DFT results

Formula; Space group; Method; Theoretical band gap [eV]; experimental value
zinc arsenide ZnAs₂; P2₁/c, #14; DD-r2SCANH with spin-orbit coupling; 0.9; band gap 1.05 eV (monoclinic, exciton optical spectroscopy)